Computed values

When unstrained Cs2O (R-3m) is measured, the volume is 33.10 Å³/atom (diffraction). According to PBEsol, anti-CdCl2-type Cs2O (R-3m) ((0001)-plane biaxial strain: +3%) has a volume of 35.0 Å³/atom. According to HSE06, Al3Ga3S6TeSe2 (Cm) (+3% biaxial strain in the (001) plane, other dimensions held) has a mean distance to the nearest neighbour of 2.336 Å, a shortest distance from Te to its first shell of neighbours of 2.529 Å and a longest distance from Te to its first shell of neighbours of 2.535 Å. At the HSE12s level, Zr2S (P63/mmc) (at 7.5 GPa) shows a volume of 19.1 Å³/atom. At the r2SCAN level, rhombohedral La3Fe2Co6Ni (R-3m) shows an energy of formation of 0.00 eV/atom. At the AM05 level, VNi7Ge2 (I4/mmm) (at 2 GPa) shows a density of states within about 0.2 eV of the Fermi level of 0.421 states/eV per atom. According to MACE-MPA-0 (machine-learned potential), rhombohedral V3Cr4 (R-3) has a bulk modulus of 248 GPa. At the SevenNet-0 (machine-learned potential) level, trigonal CaBiPO6 (P312) shows an energy of formation of -1.76 eV/atom. At the PBEsol level, trigonal Ta2TiSiC4 (P3m1) (P3m1 ordered phase, 30% dissimilar pairs) shows a density of states within about 0.4 eV of the Fermi level of 0.361 states/eV per atom and an energy relative to the P3m1 order with 40% unlike pairs of -8.707 meV/atom. At the r2SCAN+SOC level, tetragonal VAl2 (I4/mmm) (remark: not the ground state) shows a net moment of 0.33 μB/atom. At the HSE06 level, monoclinic Mn8P2Sb5As (Cm) (remark: doubtful: it includes the strain energy of another functional's geometry) shows an energy of formation of 0.20 eV/atom. At the PBE0 level, trigonal Hf4SnS3Se7 (P3m1) (uniaxially strained by -1.6% along [1-100]) shows a calculated smallest direct gap of 2.474 eV. At the HSE06 level, monoclinic Sr2AgAuO4 (C2/m) shows a volume of 15.7 Å³/atom. According to PBEsol, orthorhombic HfTiPd2Ni2Al2 (Pmn2_1) ((001)-plane biaxial strain: +2%) has a calculated band gap of 0.00 eV. At the PBEsol level, monoclinic InNbO4 (P2/c) (+2% biaxial strain parallel to (001), zero out-of-plane strain) shows a hole mass (harmonic mean over directions) of 2.017 m_e and a mean in-plane stress, positive in tension of 7.136 GPa. According to HSE06+D3(BJ), trigonal Sn4S5Se2Te (P3m1) (uniaxially strained by -2.25% along [11-20]) has a calculated band gap of 0.00 eV. According to optB86b-vdW, trigonal HfZr3Pb2As2 (P3m1) has a density of states within about 0.2 eV of the Fermi level of 0.768 states/eV per atom. At the PBEsol level, cubic Nb6WSi (Pm-3) (remark: without LO-TO splitting) shows a top optical phonon of 267 cm-1. At the vdW-DF-cx level, monoclinic Ta5Mo2 (C2/m) shows a density of states within about 0.2 eV of the Fermi level of 0.887 states/eV per atom. At the HSE06 level, orthorhombic HfSb2 (Pnma) (remark: doubtful: it includes the strain energy of another functional's geometry) shows an energy of formation of -0.51 eV/atom. At the r2SCAN level, NaCl-type LuBi shows a density of states within about 0.4 eV of the Fermi level of 0.124 states/eV per atom. At the PBEsol level, orthorhombic TiAu4 (Pnma) (+1.5% biaxial strain parallel to (001), zero out-of-plane strain) shows a calculated band gap of 0.00 eV. At the r2SCAN level, hexagonal Ti2SnN (P6_3/mmc) shows a lattice constant a of 3.158 Å, a lattice constant c of 13.43 Å, a density of 6.541 g/cm³, a mean distance to the nearest neighbour of 2.315 Å, a shortest distance from N to its first shell of neighbours of 2.109 Å and a longest distance from N to its first shell of neighbours of 2.109 Å. At the HSE06+D3(BJ) level, Pt3ZrTeSe7 (P3m1) shows a density of states within about 0.4 eV of the Fermi level of 0.122 states/eV per atom. At the LDA level, rocksalt CrC (remark: doubtful) shows a longitudinal speed of sound in a polycrystal of 9.749 km/s, a transverse speed of sound in a polycrystal of 5.240 km/s and an elastic Debye temperature of 868.4 K.